First-principles data

Crystal & Symmetry & System & Functional & Calculated band-gap energy [eV] & expt. \\
\hline
In$_2$Al$_5$P$_3$As$_4$ & R3m, #160 & - & M06-2X & 3.70 & - \\
WOBr$_2$I$_2$ & P$\bar{1}$, #2 & P$\bar{1}$ ordering, 71% unlike pairs & r²SCAN+rVV10 & 0.46 & - \\
InGa$_5$AsSb$_5$ & P3m1, #156 & +2.4% strain along the [0001] axis, no transverse cell relaxation & hybrid DFT (HSE06) & 0.38 & - \\
L21 MnCo$_2$Ge & - & ε$_{biax}$ = +3% in the (001) plane & DFT (PBEsol) & 0.00 & unstrained MnCo2Ge (L21 Heusler, Fm-3m): band gap 0 eV (metallic, no gap) \\
MoGe$_2$ & P6$_2$22, #180 & biaxially strained by +1.5% in the (0001) plane, cell otherwise fixed & DFT (PBEsol) & 0.00 & unstrained MoGe2 (phase not stated): band gap 0 eV (metallic, no gap) \\
Zr$_3$Pt$_2$NiGe$_3$ & P3m1, #156 & biaxially strained by +1% in the (11$\bar{2}$0) plane, cell otherwise fixed & DFT (r2SCAN) & 0.90 & - \\
Mg2PN3 & Cmc21 & -1.2% uniaxial strain along [010] & hybrid DFT (HSE06) & 5.20 & unstrained Mg2PN3 (Cmc21): band gap 5.0 eV (powder, diffuse reflectance) \\
Y2CuAgSe4 & Pm & - & hybrid DFT (HSE06) & 2.19 & - \\